First-principles data

According to GGA-PBEsol, O incorporated on the C sublattice (site 1 of 2) in C1 N2 Nb2 Ta1 (P3m1, trigonal) (1 in 8) has an energy of substitution of -2.3 eV.

According to GGA-PBEsol, double perovskite Ba₂CoWO₆ has a density of states within about 0.4 eV of the Fermi energy of 0.327 states/eV per atom, an electron spin polarization in an energy window around EF of -93.06 % and a largest atomic spin magnetic moment of 2.587 μ_B. Experiment gives it an ordered moment of 2 μB (cubic double perovskite, rock-salt ordered, powder, for Co, 2 K, neutron diffraction).

At the TM level, palladium silicide (Pd₂Si) (P4/nmm, tetragonal) (remark: doubtful: it includes the strain energy of another functional's geometry) shows a formation enthalpy of -0.7 eV per atom. Experimentally, Pd2Si (P-62m) has a formation enthalpy of -240 kJ/mol (298 K).

According to HSE, Li incorporated on the Nb sublattice in Cr3Si-type Nb₃Pt (1 in 24) has a density of states within about 0.4 eV of the Fermi energy of 0.711 states/eV per atom.

According to r²SCAN, Ba1 S1 Sr2 Te2 (C2/c, monoclinic) has a hole effective mass (harmonic mean over directions) of 0.451 m_e, a G_Hill of 22.99 GPa, a Young's modulus E in the Hill approximation of 57.10 GPa, an energy of mixing ΔE_mix (reference states: BaSr₂S₃ and BaSr₂Te₃, both in space group C2/c) of 44.48 meV/atom, a Poisson's ratio (Voigt–Reuss–Hill average) of 0.242 and an isotropic aggregate VP of 3.848 km s⁻¹.

According to r²SCAN+rVV10, Te substituting for S (site 2 of 3) in Cu2MnSiS4 (Pmn21) (1 in 16) has a total spin magnetic moment of the cell of 20 μ_B and a largest atomic spin magnetic moment of 4.321 μ_B.

According to r²SCAN+D3(BJ)-ATM, vanadium incorporated on the S sublattice in gallium(II) sulfide (GaS) (R3̄m, rhombohedral) (7.14% V) has a computed largest Eg near the Fermi energy of 0.479 eV and a computed energy of the lowest unoccupied state relative to the highest occupied state of 0.181 eV. Experimentally, GaS (3-layer polytype, R-3m) has a band gap of 2.55 eV (film, room-temperature photoluminescence).

At the LDA level, a neutral C monovacancy in C1 Ge3 Si4 (P4̄m2, tetragonal) (64-atom cell, from the pure elements) (remark: doubtful: it includes the strain energy of another functional's geometry) shows an E_f of -0.2 eV.

At the HSE level, Cr incorporated on the Nb sublattice in Ir1 Nb1 (P4/mmm, tetragonal) (1 in 16) shows an energy of substitution of 1.5 eV.

At the GGA-PBEsol level, the (001) surface of MnAlSi (P4/nmm) (11.4 Å film) shows a density of states within about 0.2 eV of the Fermi energy of 0.637 states/eV per atom, an electron spin polarization in an energy window around EF of -28.03 % and a largest atomic spin magnetic moment of 1.703 μ_B.

At the r²SCAN+D3(BJ)-ATM level, the (010) surface of Sr2ZnNBi (P21/m) (4.2 Å film) shows an electron affinity (EA) of 1.9 eV.

At the OFR2 level, CoPdPt2Cu10 (Pm) shows a magnetization M of 0.1 μB/atom.

According to GGA-PBEsol, the La2 Sr1 (110) surface (I4/mmm, tetragonal) (13.2 Å film) has a surface energy of 0.7 J m-2.

At the HSE level, the (010) surface of CdZn4Te5 (Cm) (4.3 Å film) shows a valence band maximum below the vacuum level of 5.9 eV.

At the r²SCAN level, In incorporated on the Pd sublattice (site 1 of 2) in TiAl3-type TaPd₃ (1 in 27) shows an energy of substitution of 0.7 eV.

According to optB88-vdW, a (110)-oriented surface of niobium monoxide (NbO) (Pm3̄m, cubic) (9.9 Å film) (remark: doubtful: it includes the strain energy of another functional's geometry) has a surface energy of 2.7 J m-2.

At the HSE level, the Pt5 Ta1 (100) surface (Cmmm, orthorhombic) (9.8 Å film) shows a computed bandgap of 0.0 eV.

According to HSE, the (010) surface of Sc6O5 (C2/m) (14.1 Å film) has a computed bandgap of 0.0 eV.

At the LDA level, the hcp cobalt (0001) surface (17.9 Å film) shows a surface energy of 2.8 J m-2. When Co (β (HCP), P63/mmc) is measured, the mean surface energy is 2.1 J/m².

According to N12, Co3 Cu6 Ni2 Ru3 (Amm2, orthorhombic) (remark: doubtful: it includes the strain energy of another functional's geometry) has an energy of mixing ΔE_mix (reference states: Co₃NiCu₃ and Ru₃NiCu₃, both in space group I4mm) of 20.57 meV/atom.

At the r²SCAN level, Au1 Mg1 Pt1 Sc1 (F4̄3m, cubic) shows a density of states within about 0.4 eV of the Fermi energy of 0.472 states/eV per atom.

At the MACE-MPA-0+D3(BJ) (machine-learned potential) level, magnesium metagermanate (MgGeO₃) (P2₁/m, monoclinic) shows a compression modulus of 63 GPa. In experiments on MgGeO3 (ilmenite structure, R-3), the bulk modulus is 187 GPa (isothermal, pressure derivative assumed 4, static compression).

According to HSE, the Al2 Au2 Zn1 (010) surface (Pmmn, orthorhombic) (8.7 Å film) has a computed bandgap of 0.0 eV.

According to MACE-MPA-0 (machine-learned potential), LaPd7As2 (I4/mmm) has a G_Hill of 30.37 GPa, a Young's modulus E in the Hill approximation of 83.58 GPa, an elastic stiffness c11 of 146.1 GPa, an elastic stiffness c12 of 88.34 GPa, an elastic stiffness c13 of 93.83 GPa and an elastic stiffness c33 of 168.9 GPa.

At the GGA-PBEsol level, the Al5 Co2 Ni2 Pt1 (110) surface (P4/mmm, tetragonal) (4.0 Å film) shows a density of states within about 0.2 eV of the Fermi energy of 0.873 states/eV per atom.

According to OFR2, As incorporated on the Au sublattice in Au2 Nb3 (I4/mmm, tetragonal) (1 in 10) (remark: doubtful: it includes the strain energy of another functional's geometry) has an energy of substitution of 0.0 eV.

According to GGA-PBEsol, the Co1 Fe1 Pd2 (100) surface (I4/mmm, tetragonal) (3.7 Å film) has a nearest-neighbor distance averaged over all atoms of 2.428 Å, an extent of the slab's atomic coordinates along the surface normal of 1.919 Å and a shortest interatomic distance d_min of 2.362 Å.

According to LDA, the L12 TaRh₃ (111) surface (17.8 Å film) has a computed bandgap of 0.0 eV.

At the GGA-PBEsol level, Fe incorporated on the Al sublattice in Nb₂AlC MAX phase (12.5% Fe) (remark: doubtful) shows a total spin magnetic moment of the cell of 2.841 μ_B.

According to PET-OMat-S (machine-learned potential), the (11-20) surface of TlCrOsO6 (P312) (10.2 Å film) has a surface energy of 0.3 J m-2.

According to PBEsol+DMFT, a neutral Fe vacancy in Ca2FeSbO6 (P21/c) (40-atom cell) (remark: not the ground state) has a largest paramagnetic-state d-shell local moment at long times of 4.640 μ_B and a maximum instantaneous local moment of a d shell of 4.673 μ_B.

At the HSE level, Mo incorporated on the Ta sublattice in calcium pyrotantalate (Ca₂Ta₂O₇) (C2/m, monoclinic) (1 in 6) shows an energy of substitution of 3.7 eV.